Computed values

Cd$_3$Zn$_2$STe$_4$ in Cm
functional: HSE06 hybrid DFT
V/N: 30.5 Å³/atom

Mg$_3$Y$_3$PtCu$_2$ in P-62m, at 8 GPa
functional: DFT-LDA
V/N: 18.5 Å³/atom

NbWIr6 in P-6m2
functional: DFT (PBEsol)
V/N: 14.5 Å³/atom

Li$_3$AsO$_4$ (trilithium arsenate) in P-43n, +1.5% biaxial strain parallel to (001)
functional: PET-OMAD-S (machine-learned potential)
V/N: 10.5 Å³/atom

LaSc$_3$O$_6$ in R-3
functional: r2SCAN meta-GGA
V/N: 14.0 Å³/atom

CuNi$_5$Al$_2$ in I4/mmm
functional: DFT-LDA
V/N: 10.7 Å³/atom

Pb$_4$MgSeTe$_4$ in I4/mmm
functional: WC
V/N: 31.7 Å³/atom

InGa4P2As3 in Imm2
functional: r2SCAN meta-GGA
V/N: 22.7 Å³/atom

EuNiGe$_3$ in I4mm
functional: PET-OMat-S (machine-learned potential)
V/N: 18.8 Å³/atom

Sr$_6$TaS$_8$ in Fm-3m
functional: DFT (PBEsol)
V/N: 26.9 Å³/atom

Cs$_2$NaMnH$_6$ in P-3m1
functional: AM05
V/N: 19.6 Å³/atom

SrAuCdGe2 in I-4m2
functional: MACE-MPA-0 (machine-learned potential)
V/N: 22.8 Å³/atom

BaPtIrSi$_2$ in I-4m2
functional: DFT-LDA
V/N: 19.6 Å³/atom

InAl$_2$NAs$_2$ in P3m1
functional: PET-OMat-S (machine-learned potential)
V/N: 20.5 Å³/atom

alpha-TiAu
functional: DFT-LDA
V/N: 16.1 Å³/atom
experiment: TiAu (Pm-3m): volume = 17.23 Å³/atom (diffraction)

La6AsP4Bi in C2/m
functional: MACE-MPA-0 (machine-learned potential)
V/N: 29.4 Å³/atom